Simulation summary

rocksalt BaS, -1.5% (111) biaxial strain / DFT (PBEsol) / lowest zone-center optical phonon frequency (negative if imaginary): 150.9 cm^-1 / average κL at 300 K: 7.975 W m-1 K-1 / phonon thermal conductivity perpendicular to the c-axis at 300 K: 7.977 W m-1 K-1 / c-axis lattice thermal conductivity at 300 K: 7.971 W m-1 K-1 / average lattice thermal conductivity of the isotopically pure crystal at 300 K: 8.028 W m-1 K-1
SrPd2P2 in I4/mmm / PET-OMAD-S (machine-learned potential) / c44: 65.23 GPa / Hill-averaged Poisson ratio: 0.296 / polycrystalline longitudinal sound velocity: 5.124 km/s / shear sound speed (polycrystalline): 2.760 km/s / Debye temperature from elastic constants: 355.7 K [measured: Debye temperature 302 K (single crystal, calorimetric, relaxation calorimetry)]
ScInN₂ in R-3m, No. 166 / SCAN / atomic volume: 12.0 Å3/atom
α′-Ag3In in Pm-3m, -1% biaxial strain in the (001) plane / MACE-MPA-0 (machine-learned potential) (remark: without LO-TO splitting) / ω_max(Γ): 136 cm^-1
Pt in Fm-3m, No. 225, uniaxial [110] strain of +1.5% / DFT (PBEsol) / atomic volume: 15.1 Å3/atom [measured: unstrained Pt (Fm-3m): volume 15.08 Å³/atom (diffraction)]
gamma TiAl / r2SCAN meta-GGA / DOS within ~0.2 eV of EF: 0.781 states/eV per atom / mean Fermi velocity ⟨vF⟩: 4.149 10⁵ m/s / isotropically averaged Drude plasma energy: 5.009 eV / intraband plasma frequency ωp (E ∥ ab): 5.207 eV / intraband plasma frequency ωp (E ∥ c): 4.588 eV / bulk resistivity × MFP, directional mean: 9.123 10⁻¹⁶ Ω m²
zincblende SnGe / DFT (PBEsol) / polycrystalline longitudinal sound velocity: 4.108 km/s / shear sound speed (polycrystalline): 2.359 km/s / Debye temperature from elastic constants: 255.2 K
Sc2InN3 in I4/mmm, +1.5% biaxial strain in the (001) plane / PET-OMat-S (machine-learned potential) / average κL at 300 K: 10.94 W m-1 K-1 / phonon thermal conductivity perpendicular to the c-axis at 300 K: 11.81 W m-1 K-1 / average lattice thermal conductivity of the isotopically pure crystal at 300 K: 10.95 W m-1 K-1
galena (PbS) in Fm-3m, No. 225 / DFT (PBEsol) / GH: 32.26 GPa / VRH Young's modulus: 81.97 GPa / c11: 144.9 GPa / c12: 16.78 GPa / c44: 19.60 GPa / maximum zone-centre vibrational frequency of the computational cell: 120.5 cm^-1 [measured: shear modulus 32.6 GPa (galena, 293 K), Young's modulus 70.2 GPa (300 K, ultrasonic pulse-echo), C11 126.1 GPa (rock salt, 300 K), C12 29.8 GPa (300 K), C44 24.8 GPa (300 K)]
CaAlSiH in P3m1, No. 156 / PET-MAD-S 1.6 (machine-learned potential) / formation energy: -0.46 eV per atom
beta-brass (CuZn) in Pm-3m, No. 221, -1% (111) biaxial strain / DFT (PBE) / DOS within ~0.2 eV of EF: 0.251 states/eV per atom / mean Fermi velocity ⟨vF⟩: 13.38 10⁵ m/s / isotropically averaged Drude plasma energy: 9.603 eV / intraband plasma frequency ωp (E ∥ ab): 9.592 eV / intraband plasma frequency ωp (E ∥ c): 9.627 eV / bulk resistivity × MFP, directional mean: 7.240 10⁻¹⁶ Ω m²
B2 RuGa in Pm-3m, No. 221 / RPBE / DOS within ~0.2 eV of EF: 0.967 states/eV per atom / mean Fermi velocity ⟨vF⟩: 4.505 10⁵ m/s / isotropically averaged Drude plasma energy: 7.184 eV / bulk resistivity × MFP, directional mean: 5.906 10⁻¹⁶ Ω m²